DFT results

Compound; Symmetry; Theory; Volume [Å³/atom]; measured
MgAgGa; No. 62; r2SCAN; 18.0; -
SrTeO3; R3m; r2SCAN; 18.3; SrTeO3 (C2): volume = 17.89 Å³/atom (295 K, diffraction)
KHg(CN)3; No. 4; r²SCAN+rVV10; 18.8; -
CuB9N9I; No. 174; r2SCAN; 11.8; -